1. ZrN [P63/mmc], started as NiAs type: PBEsol unit-cell edge length a 3.169 Å, length of lattice vector c 5.649 Å, ρ 7.113 g/cc, ⟨dNN⟩ 2.311 Å, min. NN distance for Zr 2.311 Å [measured: ZrN (Fm-3m): density = 7 g/cm³ (ceramic, true specific gravity)]
2. Li2ZnSnSe4 [I-4], -1% biaxial strain in the (001) plane: PBE unit-cell edge length a 5.924 Å, length of lattice vector c 11.54 Å, ρ 4.213 g/cc, ⟨dNN⟩ 2.512 Å, shortest bond length from Sn to its first coordination sphere 2.572 Å, largest Sn–ligand distance in the first coordination shell 2.572 Å [measured: unstrained Li2ZnSnSe4 (monoclinic, Pc): density = 4.362 g/cm³ (calculated from X-ray cell)]
3. W4S5Se3 [P3m1], -0.5% biaxial strain in the (0001) plane: PBE+D3(BJ) unit-cell edge length a 3.181 Å, length of lattice vector c 24.79 Å, ρ 8.660 g/cc, ⟨dNN⟩ 2.447 Å, shortest bond length from Se to its first coordination sphere 2.517 Å, largest Se–ligand distance in the first coordination shell 2.524 Å
4. K2Se3 [Cmc21, No. 36], -3% equibiaxial strain in (010): LDA unit-cell edge length a 7.154 Å, b-axis lattice constant 10.49 Å, length of lattice vector c 7.053 Å, ρ 3.952 g/cc, ⟨dNN⟩ 2.733 Å, shortest bond length from K to its first coordination sphere 3.162 Å [measured: K2Se3 (Cmc21): a = 7.692, b = 10.408, c = 7.717 Å (diffraction, on the paper's own axes); unstrained K2Se3 (Cmc21): density = 3.31 g/cm³ (directly measured, not X-ray density)]
5. ilmenite CdO3Ti [R-3, No. 148], -2% equibiaxial strain in (0001): PBEsol unit-cell edge length a 5.137 Å, length of lattice vector c 15.16 Å, ρ 5.990 g/cc, ⟨dNN⟩ 1.937 Å, shortest bond length from Cd to its first coordination sphere 2.203 Å, largest Cd–ligand distance in the first coordination shell 2.397 Å [measured: unstrained CdO3Ti (E2_2 (ilmenite type), R-3): a = 5.26, c = 14.94 Å; unstrained CdO3Ti (ilmenite, R-3): density = 5.8 g/cm³]
6. hexagonal BiNa3 [P63/mmc, No. 194]: PBEsol unit-cell edge length a 5.407 Å, length of lattice vector c 9.622 Å, ρ 3.789 g/cc, ⟨dNN⟩ 3.161 Å [measured: a = 5.459 Å (Na3As type), density = 3.7 g/cm³ (hexagonal, calculated density)]
7. N4Ta3Zr [R-3m, No. 166], pressurized to 2 GPa: PBE unit-cell edge length a 3.151 Å, length of lattice vector c 30.77 Å, ρ 12.99 g/cc, ⟨dNN⟩ 2.208 Å, average distance from the Ta site to its 6 nearest neighbors 2.206 Å
8. Bi4O4TeSe [Cmmm]: r²SCAN unit-cell edge length a 5.582 Å, b-axis lattice constant 12.56 Å, length of lattice vector c 5.582 Å, ρ 9.390 g/cc, ⟨dNN⟩ 2.540 Å, shortest bond length from Te to its first coordination sphere 3.372 Å